Calculated properties

formula	symmetry	system	functional	remark	result	lab value
YbNaCs2Cl6	Fm-3m	-	HSE	-	lattice constant a 10.74 Å; density 3.614 g/cc; mean nearest-neighbour distance 2.845 Å; minimum first-shell coordination distance d_min of Cl 2.580 Å; maximum distance from Cl to its first-shell neighbors 2.791 Å	a = 10.59 Å (cubic elpasolite, 10 K, elastic neutron diffraction)
Sr2SiO4	I4/mmm	-	MACE-MPA-0+D3(BJ) (machine-learned potential)	-	cell volume per atom 12.1 Å^3/atom	-
AlAuTa2	I4/mmm	-	HSE12	-	D(E) averaged from about 0.2 eV below to about 0.2 eV above EF 0.303 states/eV per atom; Fermi-surface average of vF 7.817 10⁵ m/s	-
Mg3N2	P63/mmc	-	GGA-PBEsol	-	lattice constant a 3.460 Å; c 12.12 Å; density 2.667 g/cc; mean nearest-neighbour distance 2.069 Å	Mg3N2 (body-centred cubic, Ia-3): density 2.71 g/cm³
IrNiCuAl	Pmmm	-	WC	doubtful: it includes the strain energy of another functional's geometry	formation enthalpy -0.37 eV atom⁻¹	-
CuRuCo5	I4mm	-	GGA-PBEsol	-	D(E) averaged from about 0.2 eV below to about 0.2 eV above EF 1.113 states/eV per atom; spin polarization around the Fermi energy -40.99 %; highest spin moment of any atom 1.707 μ_B	-
CuV2O6	P-1	-1.6% biaxial strain in the (001) plane	rMS-RPBEl	-	total magnetic moment per atom 0.11 μB/atom	-
Sn3AlSc12	P4/mmm	-	MACE-MPA-0 (machine-learned potential)	-	cell volume per atom 23.0 Å^3/atom	-
Sn3Bi4O12	I4/mmm	-	GW (G₀W₀@PBEsol)	-	calculated minimum vertical band gap 3.179 eV	-
InCd2AuSe4	Cm	-	vdW-DF-C09	-	formation enthalpy -0.33 eV atom⁻¹	-
AlAuSe2	R-3m	-	r²SCAN	-	cell volume per atom 22.9 Å^3/atom	-
rhombohedral NbKO3	R3m	(10-10)-plane biaxial strain: -1%	B3PW91	-	calculated minimum vertical band gap 4.398 eV	-
SnCu2S2Te	Imm2	-	PET-OMAD-S (machine-learned potential)	-	bulk modulus B0 65 GPa	-
ordered Mg0.25Cd0.5Zn0.25Se	P1	-	GGA-PBEsol	-	calculated band gap Eg 1.07 eV	-
paraelectric LiNbO3	R-3c	-	r²SCAN	-	calculated minimum vertical band gap 3.090 eV	LiNbO3 (R3c): smallest direct gap 3.9 eV (single crystal, 298 K, direct transition)
LiPt2	Fd-3m	-	HSE	-	cell volume per atom 16.7 Å^3/atom	volume 18.29 Å³/atom (diffraction)